PtAgBi2O6 (R3), phosphorus substituting for oxygen (P_O) (4-fold site), substitution level 1/18 by r2SCAN (remark: doubtful: the average over energy may be far from the value at the Fermi level itself, and can even change the other way) → N(E) within ~0.4 eV of EF 0.235 states/eV per atom
Sr5Pd2Ag (Fmmm) by r2SCAN → N(E) within ~0.4 eV of EF 0.582 states/eV per atom
La8AgGa2 (C2/m) by r2SCAN+SOC → N(E) within ~0.4 eV of EF 1.049 states/eV per atom
MoIr2Co (Cmcm) by r2SCAN (remark: doubtful: a missing or small moment may come from starting with too little spin, or none) → N(E) within ~0.4 eV of EF 0.815 states/eV per atom
Ni2AlO4 (I41/amd), neutral B interstitial, 28-atom cell by WC → N(E) within ~0.4 eV of EF 0.440 states/eV per atom, spin polarization near the Fermi level -9.09 %, net spin magnetic moment per cell 15.61 Bohr magnetons, largest on-site spin moment 1.548 Bohr magnetons
CaHg2 (P6/mmm), neutral calcium-site vacancy (V_Ca), 36 atoms per supercell by HSE06 → N(E) within ~0.4 eV of EF 0.411 states/eV per atom
γ′-Ni3Al (Pm-3m) by WC → N(E) within ~0.4 eV of EF 0.946 states/eV per atom, spin polarization near the Fermi level -28.23 %, largest on-site spin moment 0.255 Bohr magnetons [measured: ordered moment = 0.075 μB (cubic Cu3Au type (L1_2), for Ni, magnetisation)]
Sc2AsSe (R-3m) by r2SCAN → N(E) within ~0.4 eV of EF 0.413 states/eV per atom
CaAgZnSi2 (I-4m2), neutral silver-site vacancy (V_Ag), 25 atoms per supercell by PBEsol → N(E) within ~0.4 eV of EF 0.237 states/eV per atom
AgAuSn8 (P2/c) by MS2 → N(E) within ~0.4 eV of EF 0.435 states/eV per atom
Zr4NiCu (P4/mcc), neutral zirconium-site vacancy (V_Zr), 24 atoms per supercell by LDA → N(E) within ~0.4 eV of EF 1.159 states/eV per atom
CaRh2Si2 (I4/mmm), germanium substituting for silicon (Ge_Si), substitution level 1/10 by r2SCAN → N(E) within ~0.4 eV of EF 0.328 states/eV per atom
Ta3Nb5C6Si2 (P3m1), W substituting for Ta (site 3 of 3), 16.7% W by PBEsol → N(E) within ~0.4 eV of EF 0.413 states/eV per atom
Pt3Cu2 (P4/m), neutral copper-site vacancy (V_Cu), 30 atoms per supercell by r2SCAN → N(E) within ~0.4 eV of EF 0.886 states/eV per atom
La3Te4 (I-43d), neutral Ar interstitial, 28-atom cell by HSE06 → N(E) within ~0.4 eV of EF 0.504 states/eV per atom
Ni5InTe (P4/mmm) by r2SCAN → N(E) within ~0.4 eV of EF 0.591 states/eV per atom
MgLa2Ni3Sb4 (P-4m2), neutral lanthanum-site vacancy (V_La), 30 atoms per supercell by r2SCAN → N(E) within ~0.4 eV of EF 0.416 states/eV per atom
HfNbTi2O8 (C222), neutral oxygen interstitial (O_i), 36 atoms per supercell by HSE06 → N(E) within ~0.4 eV of EF 0.071 states/eV per atom, spin polarization near the Fermi level 74.72 %, net spin magnetic moment per cell 1 Bohr magnetons, largest on-site spin moment 0.303 Bohr magnetons
Ir2InO6 (P-31m) by LDA → N(E) within ~0.4 eV of EF 0.754 states/eV per atom, largest on-site spin moment 0.000 Bohr magnetons
AlB2-type titanium diboride (P6/mmm) by LDA → N(E) within ~0.4 eV of EF 0.143 states/eV per atom
La2Pd4Ga3Si (C222), cadmium substituting for gallium (Cd_Ga) (4-fold site), substitution level 1/9 by r2SCAN → N(E) within ~0.4 eV of EF 0.537 states/eV per atom
A15 Ti3Ir (Pm-3n) by rSCAN → N(E) within ~0.4 eV of EF 1.249 states/eV per atom
Sc6Sb5Se (C2/m), neutral O interstitial, 36-atom cell by HSE06 → N(E) within ~0.4 eV of EF 0.152 states/eV per atom
La6CoZn2 (P-62m), cadmium substituting for zinc (Cd_Zn), substitution level 1/6 by PBEsol → N(E) within ~0.4 eV of EF 1.177 states/eV per atom